Simulation summary

rutile tin dioxide by G0W0 with spin-orbit coupling → calculated Eg 3.41 eV; vs expt.: band gap 3.8 eV (rutile, powder, UV-vis-NIR diffuse reflectance)
BaMgCdAs2 (space group P3m1), temperature: 300, bands: hse06, carriers: electrons, doping: 19 by phonons at Γ and the response to a field (r2SCAN) → DC dielectric constant specified in the AMSET settings 16.8, effective polar phonon frequency in energy units 23 meV
SrPb3Ti4O12 (space group I4mm), temperature: 300, bands: hse06, carriers: holes, doping: 19 by strained cells' stresses (r2SCAN) → longitudinal modulus M passed to AMSET 115 GPa
Hf6OsTe2 (space group P-62m) by rev-vdW-DF2 → atomic volume 20.9 Å^3/atom